compound, space group, system, expt., theory, remark, result
ordered HgS₀.₂₅Se₀.₂₅Te₀.₅, I4̄, "(100)-plane biaxial strain: +2.4%, cell clamped out of plane", -, r²SCAN, -, calculated VBM–CBM gap 0.00 eV
Cu₃Ni₂Pd₂Re, P4mm, -, -, r²SCAN-L, -, density of states N(E) averaged over approximately EF ± 0.2 eV 0.608 states/eV per atom; degree of spin polarisation around EF 13.90 %; highest spin moment of any atom 1.049 μ_B
Ba₂O₉Sn₃Sr, Cmmm, -, -, vdW-DF-C09, -, V/N 14.2 Å^3/atom
GaHf₄N₂Zn, P6̄m2, -, -, PET-OMAD-S (machine-learned potential), -, elastic stiffness constant C44 91.40 GPa; Poisson's ratio (Voigt–Reuss–Hill average) 0.272; polycrystalline longitudinal sound velocity 4.633 km s⁻¹; polycrystalline transverse sound velocity 2.593 km s⁻¹; elastic-constant Debye temperature TD 347.3 K
ordered Mg₀.₅Zn₀.₅O, Pna2₁, -, -, r²SCAN, -, V/N 11.8 Å^3/atom
Ni₃V₂, Cmcm, -, -, WC, -, net spin moment 0.23 μB per atom
Co3Ni, P4/mmm, -, -, PBEsol, without LO-TO splitting, top zone-centre optical mode 260 1/cm
Cs₂Hg₂S₃, C2/m, -, -, PET-OMAD-S (machine-learned potential), -, Voigt–Reuss–Hill shear modulus 10.09 GPa; Young's modulus E in the Hill approximation 26.34 GPa; Poisson's ratio (Voigt–Reuss–Hill average) 0.306; polycrystalline longitudinal sound velocity 2.482 km s⁻¹; polycrystalline transverse sound velocity 1.313 km s⁻¹; elastic-constant Debye temperature TD 139.2 K
BiNS2F6, Cmmm, +2.25% shear strain between [100] and [010], -, PBEsol+D3, doubtful, hole effective mass mh* harmonically averaged over directions 2.980 m₀
CuPt-ordered GaP₀.₅As₀.₅, R3m, 1 GPa, -, PBEsol+SOC, -, electron band mass 0.10 m₀
wurtzite-stannite Cu₂MgS₄Si, -, -, "band gap = 3.2 eV (powder, UV/Vis/NIR diffuse reflectance)", HSE06, -, calculated minimum direct band gap 3.098 eV
ordered ZnSe₀.₂Te₀.₈, Cm, "[001] axis strained by +3%, remaining dimensions unchanged", -, Stillinger-Weber (force field), -, strain energy per atom 7.598 meV/atom; uniaxial tensile stress (negative in compression) 2.937 GPa
La3Au2Si4, C2/m, -, -, r²SCAN+SOC, -, V/N 22.8 Å^3/atom
Ti5Co4Al, P4/mmm, -2% biaxial strain in the (110) plane, -, PBEsol+SOC, doubtful, density of states N(E) averaged over approximately EF ± 0.2 eV 1.057 states/eV per atom
NiPtSi₂Ti₂, R3m, +2.4% strain applied along the [112̄0] axis, -, HSE12s, -, calculated VBM–CBM gap 1.02 eV
ordered Cd₀.₂Hg₀.₄Zn₀.₄Se, R3m, "R3m-type order, 25% pairs of dissimilar atoms", -, HSE06, doubtful: it includes the strain energy of another functional's geometry, "E_rel (reference: R3m ordering, 0% unlike pairs) -0.835 meV/atom"